Calculated properties

In the lab, Ag2GeS3 (Cmc21) shows a volume of 22.06 Å³/atom (diffraction). Within DFT-LDA, Ag₂GeS₃ (#44) is found to have a V/N of 21.0 Å^3/atom.